[PET-MAD-S 1.6 (machine-learned potential)] PtHgIn (space group #156), P3m1 site ordering, fraction of unlike pairs = 67%: isotropic shear modulus μ (Hill approximation) = 13.82 GPa, E_VRH = 39.51 GPa, stiffness matrix element C11 = 109.9 GPa, stiffness matrix element C12 = 82.59 GPa, stiffness matrix element C13 = 85.52 GPa, stiffness matrix element C33 = 114.1 GPa
[PET-OMat-S (machine-learned potential)] Ni2Cu3Co3 (space group #187): isotropic shear modulus μ (Hill approximation) = 43.94 GPa, E_VRH = 120.1 GPa, stiffness matrix element C11 = 234.8 GPa, stiffness matrix element C12 = 148.2 GPa, stiffness matrix element C13 = 77.50 GPa, stiffness matrix element C33 = 279.3 GPa
[SevenNet-0+D3(BJ) (machine-learned potential)] Cd2Mn2SeTe3 (space group Cm): isotropic shear modulus μ (Hill approximation) = 8.22 GPa, E_VRH = 23.23 GPa, VRH Poisson's ratio = 0.413, longitudinal acoustic velocity (polycrystalline average) = 3.224 km s⁻¹, S-wave velocity of the polycrystalline material = 1.240 km s⁻¹, Debye temperature derived from elastic moduli = 133.4 K
[GGA-PBEsol] CuGaW2O8 (space group #3): isotropic shear modulus μ (Hill approximation) = 65.29 GPa, E_VRH = 174.1 GPa
[GGA-PBEsol] MgHgZnO3 (space group #156): isotropic shear modulus μ (Hill approximation) = 26.04 GPa, E_VRH = 72.58 GPa, stiffness matrix element C11 = 146.4 GPa, stiffness matrix element C12 = 91.39 GPa, stiffness matrix element C13 = 84.18 GPa, stiffness matrix element C33 = 225.2 GPa
[MACE-MPA-0 (machine-learned potential)] B1 YAs: isotropic shear modulus μ (Hill approximation) = 50.06 GPa, E_VRH = 123.2 GPa, stiffness matrix element C11 = 171.2 GPa, stiffness matrix element C12 = 28.74 GPa, stiffness matrix element C44 = 39.40 GPa, VRH Poisson's ratio = 0.231
[PET-MAD-S 1.6+D3(BJ) (machine-learned potential)] ordered AgCl0.25I0.75 (space group #156): isotropic shear modulus μ (Hill approximation) = 6.05 GPa, E_VRH = 16.45 GPa, stiffness matrix element C11 = 31.01 GPa, stiffness matrix element C12 = 20.60 GPa, stiffness matrix element C13 = 11.17 GPa, stiffness matrix element C33 = 29.82 GPa
[MACE-MPA-0 (machine-learned potential)] Sc3Y2N5 (space group I4/mmm): isotropic shear modulus μ (Hill approximation) = 142.4 GPa, E_VRH = 338.5 GPa, stiffness matrix element C11 = 380.2 GPa, stiffness matrix element C12 = 75.84 GPa, stiffness matrix element C13 = 92.70 GPa, stiffness matrix element C33 = 349.4 GPa
[PET-OMat-S (machine-learned potential)] Li5GaN2Te (space group #123): isotropic shear modulus μ (Hill approximation) = 21.90 GPa, E_VRH = 54.91 GPa, stiffness matrix element C11 = 52.98 GPa, stiffness matrix element C12 = 15.73 GPa, stiffness matrix element C13 = 20.74 GPa, stiffness matrix element C33 = 150.1 GPa
[GGA-PBE] B3P2Sb (space group #44): isotropic shear modulus μ (Hill approximation) = 127.2 GPa, E_VRH = 291.3 GPa, VRH Poisson's ratio = 0.145, calculated Vickers hardness (empirical relation) = 19.21 GPa, longitudinal acoustic velocity (polycrystalline average) = 8.361 km s⁻¹
[PET-OMat-S+D3(BJ) (machine-learned potential)] Be2PI (space group P3m1): isotropic shear modulus μ (Hill approximation) = 20.06 GPa, E_VRH = 51.91 GPa, stiffness matrix element C11 = 136.1 GPa, stiffness matrix element C12 = 47.51 GPa, stiffness matrix element C13 = 7.92 GPa, stiffness matrix element C33 = 46.83 GPa
[GGA-PBE] rutile SnO2 (space group P42/mnm), started as Imma: isotropic shear modulus μ (Hill approximation) = 84.32 GPa, E_VRH = 217.4 GPa, stiffness matrix element C11 = 209.6 GPa, stiffness matrix element C12 = 140.4 GPa, stiffness matrix element C13 = 128.0 GPa, stiffness matrix element C33 = 376.6 GPa [experimental value: shear modulus = 101 GPa (single crystal, Voigt-Reuss-Hill average of ultrasonic elastic constants), Young's modulus = 263 GPa (298 K), C11 = 262 GPa (single crystal, ultrasonic pulse superposition), C12 = 177.2 GPa (cassiterite (rutile structure), 298 K), C13 = 155.5 GPa (cassiterite (rutile structure), 298 K), C33 = 449.6 GPa (single crystal)]